Task: estimate the WC result for BaMgLaBiO5 (Imm2).
Answer: volume 15 Å³ per atom

Task: estimate the SevenNet-l3i5 (machine-learned potential) result for rhombohedral potassium ruthenium oxide (KRuO3) (R-3m, rhombohedral).
Answer: volume 15 Å³ per atom

Q: What does DFT (PBEsol) give for Na4C4PN3 (Fmm2)?
A: The volume is 18 Å³ per atom.

Q: What does TPSS give for trigonal silver aluminum gallium sulfide (Ag3AlGa2S6) (P31m, trigonal) (remark: doubtful: this method may have relaxed the cell to another structure than the given one)?
A: The volume is 19 Å³ per atom.

Q: What does DFT (r2SCAN) give for Nb4RuRhAl6 (P-3m1)?
A: The volume is 15 Å³ per atom.

Q: What does PET-OMAD-S (machine-learned potential) give for trigonal intermetallic Pt7Cu2 (P-31m, trigonal)?
A: The volume is 14 Å³ per atom.

Task: estimate the DFT (PBEsol) result for CsSnFBr2 (P21/m).
Answer: volume 30 Å³ per atom

Q: What does DFT (r2SCAN) give for RuRh2Ga3 (P-3m1)?
A: The volume is 13 Å³ per atom.

Task: estimate the PET-MAD-S 1.6 (machine-learned potential) result for BaAu3Ge (P4/nmm).
Answer: volume 24 Å³ per atom

Task: estimate the DFT (r2SCAN) result for tetragonal titanium tungsten chromium nitride (TiW2CrN2) (P4mm, tetragonal).
Answer: volume 11 Å³ per atom

Q: What does WC give for hexagonal scandium palladium lead germanide (ScPd6PbGe) (P-6, hexagonal)?
A: The volume is 16 Å³ per atom.

Q: What does SevenNet-0 (machine-learned potential) give for Cs3AuGe4 (Pmmn)?
A: The volume is 37 Å³ per atom.
As measured, Cs3AuGe4 (Pmmn) has a volume of 35.69 Å³/atom (diffraction).

Q: What does DFT (PBEsol) give for hexagonal francium zinc arsenide (FrZnAs) (P-6m2, hexagonal)?
A: The volume is 31 Å³ per atom.

Q: What does PET-OMat-S (machine-learned potential) give for orthorhombic yttrium nickel silicide (YNi4Si) (Cmmm, orthorhombic)?
A: The volume is 14 Å³ per atom.

Task: estimate the MACE-MPA-0 (machine-learned potential) result for orthorhombic intermetallic Ti2Cr2AlGa11 (Fmm2, orthorhombic).
Answer: volume 15 Å³ per atom

Task: estimate the r²SCAN+D4 result for monoclinic In3GaSe3S (Pm, monoclinic).
Answer: volume 28 Å³ per atom